Calculated properties

Compound & Space group & Case & Functional & Result & experimental value \\
\hline
C$_{26}$H$_{10}$F$_{2}$N$_{4}$S$_{2}$ & P$\bar{1}$, triclinic & P = 3 GPa & HSE06+D3 & average volume per atom 9.8 Å³/atom & C26H10F2N4S2 (P-1) at ambient pressure: volume = 11.63 Å³/atom (298 K, diffraction) \\
C6H10O6 & C2 & at 6 GPa & HSE06+D3 & unit-cell edge length a 14.35 Å; cell length b 3.848 Å; c lattice constant 6.468 Å; density ρ 1.857 g cm⁻³; ⟨d$_{NN}$⟩ 1.131 Å; shortest H–neighbor distance in the first coordination shell 1.029 Å & - \\